Computed values

BiO3Sc (space group Cc) (biaxial ε∥ = +3%, (001) plane) was studied in PBE0, where its theoretical energy band gap equals 4.82 eV.
Within HSE06, GaInO6SnSr (space group R3) is found to have a cell volume per atom of 12.6 Å3/atom.
Within HSE06, LiNaSe (space group R-3m) is found to have a formation energy per atom of -1.16 eV/atom.
Within r2SCAN+D3(BJ), AgF2K (space group P6_3/mmc) (biaxial ε∥ = -3%, (11-20) plane) is found to have a strain energy of 5.008 meV per atom and a mean in-plane stress (negative in compression) of -1.655 GPa.
Within PET-OMat-S (machine-learned potential), Al4PAs2Sb (space group P-4m2) (on the lattice of Ga4PAs2Sb) is found to have a lowest Γ-point phonon frequency excluding acoustic modes (imaginary reported as negative) of 66.01 cm^-1.
As measured, GaO4P (C2221) has a volume of 13.89 Å³/atom (diffraction). Within r2SCAN+D3(BJ)-ATM, low-cristobalite GaO4P is found to have a cell volume per atom of 13.5 Å3/atom.
Experiment gives BiIS (Pnma) a smallest direct gap of 1.63 eV (room-temperature photoluminescence peak). BiIS (space group P2_1/m) was studied in SCAN+rVV10, where its theoretical smallest direct gap equals 1.862 eV.
AuSbSn (space group Pmn2_1) (lattice parameters set to NiSnSb values) was studied in HSE12s, where its theoretical energy band gap equals 0.00 eV.
Within PET-OMat-S (machine-learned potential), C4HfTi2W (space group Pmmm) (remark: without LO-TO splitting) is found to have a highest optical phonon frequency at Γ of 709 cm^-1.
ordered Cs0.5Rb0.5AlS2 (space group C2) was studied in r²SCAN, where its cell volume per atom equals 30.1 Å3/atom.
Within PET-OMat-S (machine-learned potential), AlIn5P6 (space group P-4m2) is found to have a B0 of 62 GPa.
Within HSE06, La3O8Y (space group Cm) (lattice parameters set to YLu3O8 values) is found to have a theoretical energy band gap of 5.17 eV.
SrYAl4 (space group I-4m2) was studied in HISS, where its theoretical energy band gap equals 0.00 eV.
Within r²SCAN, BeCu2SiTe4 (space group I-42m) is found to have an electron band mass of 0.26 m_0.
Ga5As4P (space group Imm2) was studied in GFN1-xTB (tight binding), where its lowest Γ-point phonon frequency excluding acoustic modes (imaginary reported as negative) equals 54.75 cm^-1.
SiV5 (space group Cmmm) (external pressure of 3 GPa) was studied in PBEsol, where its electronic DOS in a window of about ±0.2 eV centered on the Fermi energy equals 0.951 states/eV per atom.
Within HSE06, K2Li2O4Pt (space group C2/m) is found to have a formation energy per atom of -1.35 eV/atom.
Al2OY6 (space group Fm-3m) was studied in r²SCAN, where its formation energy per atom equals -0.89 eV/atom.
Cl6Cu2Sn (space group R3) (biaxial ε∥ = +1.5%, (0001) plane) was studied in rVV10 (remark: without LO-TO splitting), where its highest optical phonon frequency at Γ equals 263 cm^-1.
Within r²SCAN, GaSiTi (space group Cmcm) ([010] axis strained uniaxially by +0.8%) is found to have a maximum first-shell Si–neighbour separation r_max of 3.191 angstrom and an average transverse strain of -0.152 %.
low cristobalite (O2Si) was studied in r²SCAN, where its lowest Γ-point phonon frequency excluding acoustic modes (imaginary reported as negative) equals 50.87 cm^-1.
Within r²SCAN, CaMgPb (space group P4/nmm) (external pressure of 2 GPa) (remark: without LO-TO splitting) is found to have a highest optical phonon frequency at Γ of 267 cm^-1.
Pt2Si2Zn (space group C2/m) was studied in PBEsol, where its B0 equals 161 GPa.
Within PET-MAD-S 1.6 (machine-learned potential), BPSi2 (space group I-42d) (external pressure of 6 GPa) (remark: without LO-TO splitting) is found to have a highest optical phonon frequency at Γ of 790 cm^-1.